DFT results

| crystal | symmetry | theory | mean atomic volume [Å³ per atom] | experimental value |
|---|---|---|---|---|
| Gd₃GaO₆ | R3 | HSE06 | 13.6 | Gd3GaO6 (Cmc21): volume = 13.89 Å³/atom (diffraction) |
| Ta2Nb2CN | P3m1 | SOGGA | 13.4 | - |